DFT results

crystal	symmetry	system	method	remark	theoretical band gap [eV]	experimental value
InHg2LiSe2S2	P-4, tetragonal	-1% biaxial strain in the (001) plane	HSE06	-	1.5	-
MoNb4Ta4	I4/mmm, tetragonal	-	PBEsol+DMFT	-	0.0	-
Cd3HgS4	Pmm2	-	HSE06	-	1.6	-
CrWSi4C6	P3m1, trigonal	-	PBEsol+DMFT	-	0.0	-
Ni4Y3Si4	Immm, orthorhombic	-	HSE06	-	0.0	-
Ga4NP2As	Pmm2, orthorhombic	on the lattice of Al4NP2As	r²SCAN0	-	2.0	-
ordered NbReS3.5Te0.5	Pm, monoclinic	+1.5% uniaxial strain along [010], other dimensions held	HISS	-	1.1	-
TaAs2	C2/m, monoclinic	-3% uniaxial strain along [010]	HSE06	-	0.0	-
GaNiF5	Immm, orthorhombic	on the lattice of ZnGaF5	HSE06	-	5.5	-
WZn2O4	C2/c, monoclinic	-	N12	-	1.3	-
Al3Ni2Ce	P6/mmm, hexagonal	-	LDA+SOC	-	0.0	band gap 0 eV (metallic, no gap)
Al4Ir5Hf	P4/mmm, tetragonal	-	mBEEF	-	0.0	-
MgB2GeO6	R-3	+4.5% shear strain between [1-100] and [0001]	DD-r²SCANH	-	8.4	-
AgSbSeS	R3m, rhombohedral	-	PBEsol	-	0.0	-
NiPtFe3Mn	Pmm2, orthorhombic	at 2.5 GPa	LDA	doubtful	0.0	-
OsHBr2Cl4	C2/m, monoclinic	-1% biaxial strain in the (100) plane	HSE06+D3	-	1.9	-
HgMg4SSe4	R3m	-	HSE06	-	1.8	-
PbNiH6	R-3m, rhombohedral	-2.4% biaxial strain in the (10-10) plane	HSE06	-	2.9	-
ordered Cd0.6Zn0.4Se0.6Te0.4	Cm, monoclinic	-	PBE0	-	1.9	-
LiGe2P3	Cc, monoclinic	-	RS-DDH	-	1.1	-
SnSrLi2Se4	I-42m, tetragonal	-	PBEsol	-	1.5	-
Ga4N3P	Cm	-	TASK	-	0.4	-
PtFeBaO6	P-31c, trigonal	spins alternating (0001) planes	LDA	-	0.0	-
CrPt2	Immm	-	PBEsol	not the ground state; doubtful	0.0	-
ordered InP0.4As0.6	I-4m2, tetragonal	+1.6% biaxial strain in the (110) plane	HSE06	-	0.6	InP0.4As0.6 (alloy, F-43m): band gap 0.79 eV (film, 77 K, photoluminescence)
ordered LiSn0.5Ge0.5S2	Cm, monoclinic	-	PBE0	-	3.2	-
RhRb5SeO2	P4/mmm, tetragonal	-	DD-r²SCANH	-	3.5	-
ordered Na0.5Li0.5HS	Pm, monoclinic	-	PBE0	-	5.3	-
Zn6CoLa	P4/mmm, tetragonal	-	HSE06	not the ground state	0.0	-
Mg2GeSe4	Fd-3m	-0.75% biaxial strain in the (001) plane	mBEEF	-	0.0	unstrained Mg2GeSe4 (orthorhombic, Pnma): band gap 2.02 eV (single crystal)
PuCaO4	R-3m, rhombohedral	-	PBEsol+U	doubtful	0.0	-
Ag5LaSe4	C2/m, monoclinic	-1.6% biaxial strain in the (100) plane	HSE06	-	0.5	-